Calculations on Be2C (space group Fm-3m) (+1.6% uniaxial strain along [111]) with GW (G₀W₀@PBE) yield a calculated lowest direct band-gap energy E_dir of 4.954 eV.
With DFT (PBEsol), we obtain for FeSi-type cobalt monosilicide (4.5 GPa) a B0 of 263 GPa. Measurements on CoSi (P213) at ambient pressure find a bulk modulus of 207 GPa.
With GW (G₀W₀@PBE), we obtain for rock-salt BaTe (space group Fm-3m) (+1.5% uniaxial strain along [001], other dimensions held) a calculated lowest direct band-gap energy E_dir of 2.884 eV.
With DFT (PBEsol), we obtain for TiSiC (space group I-4m2) (remark: without LO-TO splitting) a top zone-centre optical mode of 881 cm^-1.
Calculations on MgIn2GeN4 (space group I-4) with PET-OMAD-S (machine-learned potential) yield a G_VRH of 64.83 GPa, a modulus of elasticity (Hill average) of 168.7 GPa, an elastic tensor component C11 of 190.6 GPa, an elastic tensor component C12 of 118.2 GPa, an elastic tensor component C13 of 114.4 GPa and an elastic tensor component C33 of 194.2 GPa.
Calculations on diamond cubic tin (-1.6% uniaxial strain parallel to [110]) with AM05 yield a mean density of states in a window of roughly ±0.2 eV centred on EF of 0.065 states/eV per atom, an E(ε) − E(0) of 1.455 meV per atom and a σ (uniaxial, tension positive) of -0.849 GPa.
Calculations on D022 vanadium trialuminide (12 GPa) with r2SCAN meta-GGA (remark: doubtful) yield a mean density of states in a window of roughly ±0.2 eV centred on EF of 0.142 states/eV per atom.
With r2SCAN+rVV10, we obtain for LaCo2B2 (space group I4/mmm) a (ρλ)_c of 11.14 10⁻¹⁶ Ω m².